crystal & space group & system & method & remark & result & lab value \\
\hline
AlB2-type YSi$_{2}$ & - & same cell size and shape as YGa$_{2}$ & LDA+SOC & - & D(E) averaged from about 0.2 eV below to about 0.2 eV above E$_{F}$ 0.591 states/eV per atom; Fermi velocity averaged over the Fermi surface 6.878 10⁵ m/s & - \\
Zr$_{3}$S$_{2}$Se$_{4}$ & C2/m & same cell size and shape as Sn$_{3}$S$_{2}$Se$_{4}$ & HSE06 hybrid DFT & - & theoretical E$_{gap}$ 1.03 eV & - \\
monoclinic ZrO$_{2}$ & P2$_{1}$/c & uniaxial strain ∥ [001]: +1% & rigid-ion Morse (force field) & - & mean atomic volume 11.9 Å^3/atom & unstrained ZrO2 (P21/c): volume 11.70 Å³/atom (diffraction) \\
Ga5AlP2As4 & R3 & - & DFT (PBE) & doubtful: it includes the strain energy of another functional's geometry & heat of formation -0.37 eV atom⁻¹ & - \\
NiMo$_{2}$ & P$\bar{3}$m1 & - & SevenNet-0 (machine-learned potential) & doubtful: the cell is unstable against strain in DFT & C11 273.4 GPa; C12 231.1 GPa; C13 194.8 GPa; C33 231.4 GPa; C44 -12.56 GPa & - \\
CaCo$_{2}$O$_{4}$ & Cmcm & (001)-plane biaxial strain: -1.5% & DFT-LDA & - & unit cell dimension a 2.853 Å; unit cell dimension b 9.189 Å; cell parameter along the c axis 9.479 Å; D$_{calc}$ 5.933 g cm⁻³; avg. NN distance r$_{NN}$ 1.919 Å; distance from cobalt to the closest atom in its first coordination shell 1.846 Å & - \\
Sn3Si2GeS12 & P2 & at 2.5 GPa & DFT (PBEsol) & doubtful & orientationally averaged effective hole mass (harmonic average) 0.967 m0 & - \\
AuSe$_{3}$ & P4/mmm & - & DFT-LDA & - & D(E) averaged from about 0.2 eV below to about 0.2 eV above E$_{F}$ 0.429 states/eV per atom; Fermi velocity averaged over the Fermi surface 11.34 10⁵ m/s & - \\
ThBi$_{2}$ & P4/nmm & - & DFT (PBEsol) & without LO-TO splitting & highest phonon wavenumber at q = 0 (without LO–TO splitting) 118 1/cm & - \\
SrRuO$_{3}$ & P4/mbm & - & DFT (PBEsol) & - & heat of formation -1.87 eV atom⁻¹ & - \\
MgZn3O4 & R3m & -1.5% biaxial strain in the (10-10) plane, other dimensions held & DFT (PBE) & - & orientationally averaged effective hole mass (harmonic average) 0.601 m0; E$_{strain}$ 5.522 meV/atom; mean in-plane stress σ$_{∥}$ (positive = tensile) -4.596 GPa & - \\
InGaAl₄As₆ & C222 & +1.2% biaxial strain in the (001) plane & r2SCAN meta-GGA & - & orientationally averaged effective hole mass (harmonic average) 0.224 m0; E$_{strain}$ 2.303 meV/atom; mean in-plane stress σ$_{∥}$ (positive = tensile) 1.293 GPa & - \\
ordered Ge$_{0.5}$Si$_{0.5}$O$_{2}$ & P6$_{3}$ & at a pressure of 6 GPa & DFT (PBE) & - & unit cell dimension a 4.865 Å; cell parameter along the c axis 8.866 Å; D$_{calc}$ 3.011 g cm⁻³; avg. NN distance r$_{NN}$ 1.632 Å; distance from oxygen to the closest atom in its first coordination shell 1.596 Å; distance from O to its farthest first-shell neighbor 1.742 Å & - \\
BaAl$_{2}$ZrO$_{6}$ & I$\bar{4}$2m & - & SevenNet-l3i5 (machine-learned potential) & - & mean atomic volume 11.0 Å^3/atom & - \\
GaB$_{2}$As$_{2}$Sb & P3m1 & - & B3PW91 & - & theoretical minimum vertical band gap 1.365 eV & - \\
Mo6Cu7 & R-3m & +1% biaxial strain in the (0001) plane & MACE-MPA-0 (machine-learned potential) & - & mean atomic volume 13.6 Å^3/atom & - \\